Simulation summary

| compound | symmetry | case | method | remark | result | measured |
|---|---|---|---|---|---|---|
| Lu2Si2O7 | C2/m | - | DFT (r2SCAN) | - | volume 13 Å³/atom | volume = 12.51 Å³/atom (293 K, diffraction) |
| Ti2CN | Pmmn | +0.8% [100] uniaxial strain | DFT (PBEsol) | - | density of states within about 0.2 eV of the Fermi level 0.285 states/eV per atom; energy relative to the unstrained cell 0.895 meV/atom; uniaxial stress, positive in tension 3.874 GPa | - |
| MgHgZnS3 | P3m1 | -1.6% isotropic strain within the (0001) plane | DFT-LDA | - | energy relative to the unstrained cell 4.047 meV/atom; mean in-plane stress, positive in tension -1.768 GPa | - |
| Sb2Se2Te | - | sheet | LAK | doubtful | ionization energy 5.8 eV | - |
| Ge2MoCrTe6 | - | atomically thin sheet, +1% equibiaxial in-plane strain | DFT-LDA | - | ionization energy 5.2 eV | - |
| CdZn11 | Pmm2 | +1% isotropic strain within the (100) plane | DFT (PBE) | - | volume 16 Å³/atom | - |
| Cs3BiSbI9 | P3m1 | - | DFT (PBE) | - | volume 50 Å³/atom | - |
| WMoS3Se | P3m1 | - | PBE+D3(BJ) | - | theoretical band gap 0.6 eV | - |
| diamond-cubic Ge | Fd-3m | - | LDA+SOC | - | density of states within about 0.2 eV of the Fermi level 0.026 states/eV per atom | - |
| TaVMo2P4 | Pmm2 | - | LAK | - | density of states within about 0.2 eV of the Fermi level 0.419 states/eV per atom | - |
| beta-Nb2N | - | -3.6% biaxial strain parallel to (0001), zero out-of-plane strain | revTPSS | - | theoretical band gap 0.0 eV | unstrained Nb2N (hexagonal, P63/mmc): band gap = 0 eV (a metal, no gap) |
| W3MoSe8 | Pmm2 | +1.5% biaxial strain in the (010) plane | CHGNet 0.3.0+D3(BJ) (machine-learned potential) | - | volume 20 Å³/atom | - |